Calculated properties

Task: estimate the DFT-r2SCAN result for CdNi4Fe [F-43m].
Answer: magnetic moment 0.88 μ_B/atom

Task: estimate the DFT-r2SCAN result for AgBaNaSiO4 [P-42_1m].
Answer: enthalpy of formation -2.36 eV atom⁻¹

Q: What does DFT-r2SCAN give for Nb3Se2S4 [P4_2/n]?
A: The enthalpy of formation is -0.96 eV atom⁻¹.

Q: What does DFT-HSE06 give for MgPb2CaTe2O12 [Cmm2]?
A: The calculated band gap E_g is 1.81 eV.

Task: estimate the DFT-r2SCAN result for La3PdGa [Cmmm].
Answer: magnetic moment 0.00 μ_B/atom

Q: What does r²SCAN+U give for the (100) facet of orthorhombic Mo3Cr2O12 [Pbcn]?
A: The cation-site H2O adsorption energy is -1.18 eV, the cation-site NH3 adsorption energy is -1.68 eV and the E_ads(H2O) − E_ads(NH3) on a metal or metalloid ion is 0.50 eV.

Q: What does r²SCAN+U+rVV10 give for TlGd2CuO4 [P-3m1]?
A: The enthalpy of formation is -2.55 eV atom⁻¹.

Q: What does r²SCAN+rVV10 give for Mg32Te31 [Pm-3m] (treated as non-magnetic)?
A: The crystal density is 4.75 g/cc, the cohesive energy is 3.11 eV atom⁻¹ and the DOS at E_F is 0.082 per eV per atom.

Task: estimate the HSEsol result for BiW2Se3SBr2Cl [C2].
Answer: calculated band gap E_g 1.97 eV

Q: What does r²SCAN+rVV10 give for the (11-23) facet of ordered In0.5Al0.5As [R3m]?
A: The surface formation energy is 0.96 J/m².

Experimentally, BiNa (P4/mmm) has a band gap of 0 eV (a metal, no gap).
Q: What does DFT-r2SCAN give for CuAu-type BiNa?
A: The calculated band gap E_g is 0.00 eV.

Q: What does DFT-r2SCAN give for Al8Cu4Dy [I4/mmm]?
A: The volume is 14.9 A^3/atom.